r2SCAN+U+rVV10 run on rubidium manganese chloride Rb3Mn2Cl7 [I4/mmm, no. 139] finished: crystal density = 3.10 g/cm³, decomposition energy (negative if stable) = -1 meV per atom; vs experiment: density = 3.01 g/cm³ (Sr3Ti2O7 type, immersion)
r2SCAN meta-GGA run on MnBe2 [P63/mmc] finished: metric chroma (C*) = 2, L* value = 77, CIELAB a* = 1, b* (yellowness/blueness) = 2, lowest of the three principal plasma energies = 1.50 eV, ratio of the two largest principal plasma energies (smaller/larger) = 0.73
r2SCAN meta-GGA run on MgAgSb [F-43m], (110) surface finished: work function = 4.16 eV
r2SCAN+rVV10 run on Sr3Zn2Bi4 intermetallic [C2/m, no. 12] finished: enthalpy of formation = -0.70 eV atom⁻¹
HSE06 hybrid DFT run on Cd4OS3 [P-43m, no. 215] finished: calculated minimum vertical gap between the valence and conduction bands = 1.41 eV, calculated band gap with SOC = 1.40 eV, crystal density = 5.11 g/cm³, decomposition energy (negative if stable) = 55 meV per atom
r2SCAN meta-GGA run on PbSi3O8 [P3221] finished: enthalpy of formation = -2.39 eV atom⁻¹
r2SCAN meta-GGA run on calcium zirconium titanium oxide CaZrTi2O7 [P-1, no. 2] finished: κ-weighted median phonon MFP (r2SCAN, BTE, 300 K) = 13.9 nm, four-phonon (4ph) share of scattering among the phonons responsible for heat transport at 300 K from the Peierls–Boltzmann equation in r2SCAN = 11.0 %, largest principal value of the r2SCAN BTE lattice thermal conductivity tensor at 300 K = 2.78 W m⁻¹ K⁻¹
r2SCAN+U run on Fe2O3 (ferric oxide) [Ia-3, no. 206] finished: net spin moment = 0.00 Bohr magnetons per atom; vs experiment: Fe2O3 (γ, spinel, Fd-3m): saturation moment per atom = 0.46 μB
r2SCAN+U run on NiV2O6 (nickel metavanadate) [P2_1/c, no. 14], (100)-oriented surface finished: surface formation energy = 0.75 J/m^2
r2SCAN meta-GGA run on Fe8Ni intermetallic [I4/mmm, no. 139] finished: incompressibility = 185 GPa
linear response in r2SCAN run on In4As3S [I-42m, no. 121] finished: r2SCAN e-ph coupling parameter λ (incl. SOC correction, if any) = 0.46
r2SCAN meta-GGA run on CaSn2O5 [Cmcm] finished: volume per atom = 14.3 Å3/atom
r2SCAN, harmonic run on Mn5Ga3 intermetallic [Cmmm, no. 65] finished: maximum phonon energy ħω_max (r²SCAN) = 260 cm⁻¹, minimum r2SCAN phonon frequency at cell-doubling zone-boundary points (negative if imaginary) = 62 cm⁻¹, upper bound over lower bound of the lowest forbidden phonon frequency range (DFT-r2SCAN, 1 if there is none) = 1, volumetric lattice heat capacity CV/V at 298 K from r2SCAN harmonic phonons = 2.753 MJ/(m³·K)
anisotropic Eliashberg theory in r2SCAN run on gallium sulfide Ga3S4 [Fd-3m, no. 227] finished: r2SCAN superconducting critical temperature from the anisotropic Eliashberg equations with any spin–orbit coupling (SOC) correction applied = 1.7 K
HSE06 hybrid DFT run on PrBi2O4Br [P4/mmm, no. 123] (remark: 4f levels left out) finished: calculated minimum vertical gap between the valence and conduction bands = 2.75 eV
r2SCAN+rVV10 run on Ga4GeBi2Se [I-42m, no. 121] finished: enthalpy of formation = -0.12 eV atom⁻¹
r2SCAN meta-GGA run on FeB-type YPt finished: shear elastic modulus = 35 GPa, Young modulus = 95 GPa
Boltzmann equation in r2SCAN+U run on orthorhombic chromium vanadate [Cmcm, no. 63] (remark: without scattering by spins) finished: ratio of maximum to minimum directional lattice thermal conductivity at 300 K from the Boltzmann transport equation with r2SCAN+U = 1.11, minimum over directions of the lattice thermal conductivity κl at 300 K from Boltzmann transport using r2SCAN with a Hubbard U correction = 26.47 W m⁻¹ K⁻¹, mean phonon thermal conductivity κph at 300 K calculated using r2SCAN with a Hubbard U correction = 28.3 W m⁻¹ K⁻¹
HSE06 hybrid DFT run on Cu2Ga2TeSe3 [C2] finished: volume per atom = 23.5 Å3/atom
r2SCAN's bands fitted to HSE06's (with spin-orbit coupling) run on Pb2SeS [R-3m] finished: band gap used in the calculation (HSE06 with spin-orbit coupling) = 0.24 eV
Boltzmann equation in r2SCAN+rVV10 run on AgCd2GaSe4 [Cm] finished: relative coherence contribution to the lattice thermal conductivity at 300 K (BTE, r2SCAN) = 13.00 %, lattice thermal conductivity anisotropy ratio κ_max/κ_min at 300 K (BTE, r2SCAN) = 1.55, minimum over directions of the lattice thermal conductivity κl at 300 K from r2SCAN Boltzmann transport = 0.66 W m⁻¹ K⁻¹, r2SCAN BTE mode-averaged phonon linewidth normalized by frequency at 300 K = 5.10 %, Tr(κL)/3 at 300 K from DFT (r2SCAN) and the Boltzmann transport equation = 0.83 W m⁻¹ K⁻¹, average κ_lat (r2SCAN+vdW, 300 K, grain size 20 nm) = 0.549 W m⁻¹ K⁻¹
HSE06 hybrid DFT run on sodium chromium fluoride NaCrF4 [P2_1/c, no. 14] finished: κ-weighted median phonon MFP (HSE06, BTE, 300 K) = 3.3 nm, relative contribution of four-phonon processes to the scattering of heat-carrying modes at 300 K, from the Boltzmann transport equation with HSE06 = 19.8 %, relative increase in HSE06 κph at T = 300 K with all elements monoisotopic = 0.09 %
r2SCAN+rVV10 run on RbSm(CO3)2 [C2/c], (001) surface (remark: 4f levels left out) finished: VBM depth below vacuum = 6.51 eV
HSE06 hybrid DFT run on ordered Ba0.5Sr0.5CeO3 [Pmc2_1, no. 26] finished: calculated minimum vertical gap between the valence and conduction bands = 4.17 eV
derived from AMSET without the carriers' screening of phonons (r2SCAN's bands fitted to HSE06's, with spin-orbit coupling), and from the phonons' Boltzmann equation (r2SCAN+rVV10) run on CdBe4Te5 [I-4m2] finished: dimensionless figure of merit at 900 K, optimised over electron concentration, with the phonon thermal conductivity scaled from 300 K = 0.496
HSE06+D3 run on B2S2O9 [C2, no. 5] finished: calculated minimum vertical gap between the valence and conduction bands = 9.48 eV, crystal density = 2.74 g/cm³, decomposition energy (negative if stable) = -64 meV per atom
r2SCAN meta-GGA run on hexagonal gallium(III) sulfide finished: enthalpy of formation = -0.81 eV atom⁻¹; vs experiment: Ga2S3 (Cc): formation enthalpy = -516 kJ/mol, or -1.07 eV/atom (298 K, thermochemical tables)
r2SCAN meta-GGA run on rubidium manganese oxide RbMn6O12 [P-1, no. 2] finished: crystal density = 4.84 g/cm³, decomposition energy (negative if stable) = -7 meV per atom, E_coh = 4.94 eV atom⁻¹
HSE06 hybrid DFT run on MgHfO3 (magnesium hafnate) [R-3, no. 148] finished: volume per atom = 11.5 Å3/atom
PBE0 run on calcium lutetium oxide CaLu2O4 [Cmcm, no. 63] (remark: without LO-TO splitting) finished: highest Γ-point phonon frequency = 624 cm⁻¹
G₀W₀@r2SCAN run on Y4IrCd [F-43m] finished: G0W0 electron lifetime at 2 eV = 4.15 fs, electron IMFP at 2 eV (G0W0) = 0.4 nm, electron IMFP at 5 eV (G0W0) = 0.1 nm, G0W0 hole lifetime at 2 eV = 3.6 fs, hot-hole inelastic mean free path λh at 2 eV from one-shot GW = 0.6 nm
r2SCAN meta-GGA run on Fe2CoAl intermetallic [Immm, no. 71] finished: largest site-resolved magnetic moment = 2.70 μB, volume magnetization μ0M = 1.58 T, abs(P(EF)) = 40 %, E(lowest non-FM order) − E(FM) = 97 meV per magnetic atom